compound & symmetry & case & functional & remark & calculated band-gap energy [eV] & expt. \\
\hline
tetragonal CdLiRbS2 & I-4m2, tetragonal & - & DFT-PBEsol & - & 2.0 & - \\
tetragonal ordered Sc0.5Al0.5N & P4/nmm, tetragonal & - & DFT-HSE06 & - & 1.3 & - \\
cubic Al6Ca4O13 & I-43m, cubic & - & HSE12s & - & 5.8 & - \\
rhombohedral NbCsCl6 & R-3, rhombohedral & P = 2 GPa & DFT-HSE06 & - & 3.4 & - \\
VAsO5 & P4/nmm & on the lattice of VPO5 & HSE06+D3 & - & 3.6 & - \\
monoclinic Hf2VS2Se4 & C2, monoclinic & - & DFT (LDA) & - & 0.0 & - \\
monoclinic BiSeBr & P21/m, monoclinic & - & TASK & - & 2.2 & BiSeBr (Pnma): optical gap 1.5 eV (light polarised E parallel to c) \\
monoclinic AlAg2BTe2Se2 & C2, monoclinic & - & DFT-HSE06 & - & 2.0 & - \\
L12 PtNi3 & Pm-3m & - & DFT-HSE06 & - & 0.0 & - \\
tetragonal Zn2La3Sr & P4/mmm, tetragonal & - & WC & - & 0.0 & - \\
tetragonal AlInTiY & P4mm, tetragonal & - & MS-B86bl & not the ground state & 0.0 & - \\
MgLaSc2Pt2 & C2/m & - & DFT-r2SCAN & - & 0.0 & - \\
monoclinic La2MgSiO6 & C2/m, monoclinic & using the MgLa2TiO6 cell parameters & DFT-HSE06 & - & 5.2 & - \\
tetragonal NiLaSiN & P4/nmm, tetragonal & - & DFT-HSE06 & - & 0.0 & - \\
trigonal TiNb2SiC4 & P3m1, trigonal & +4.5% shear, axes [1-100] and [0001] & DFT-HSE06 & - & 0.0 & - \\
rhombohedral W2Ta2O11 & R-3m, rhombohedral & - & DFT (LDA) & - & 2.8 & - \\
Tl2Ga2S3Se & Cm & - & HSE12s & - & 2.1 & - \\
LiCu3TiSe4 & P-43m & - & DFT-HSE06 & - & 2.2 & band gap 1.86 eV (powder, diffuse reflectance) \\
Sc2AgGa3 & P3m1 & - & SOGGA & - & 0.0 & - \\
CaOs2As2 & I4/mmm & - & DFT-HSE06 & - & 0.0 & - \\
monoclinic TiSe2 & P21/c, monoclinic & - & B1WC & - & 0.7 & TiSe2 (1T, normal state (1x1x1), P-3m1): band gap 0.08 eV (300 K, ARPES) \\
InGa2Al2N5 & Imm2 & - & DFT-PBEsol & - & 1.8 & - \\
Ti3InB & Pm-3m & - & DFT-HSE06 & - & 0.0 & - \\
monoclinic Al2Au2VNb & C2/m, monoclinic & - & BEEF-vdW & - & 0.0 & - \\